orthorhombic GeS (Pnma) by rev-vdW-DF2 -> cell volume per atom 20.8 Å3/atom [measured: volume = 20.54 Å³/atom (diffraction)]
Ga4PSb2As (Pm), lattice fixed to that of In4PSb2As by DFT (PBEsol) -> average nearest-neighbor distance ⟨d_NN⟩ 2.615 Å, ⟨d_NN⟩ (Ga site, 4-fold coordination) 2.709 Å
WSnO5 (Pmn2_1) by DFT (PBE) -> enthalpy of formation -1.72 eV per atom
NbVSe4 (Cmmm) by DFT (PBE) -> DOS within ~0.2 eV of E_F 0.721 states/eV per atom, spin polarization near E_F 17.86 %, largest single-site spin moment (m_max) 0.563 μ_B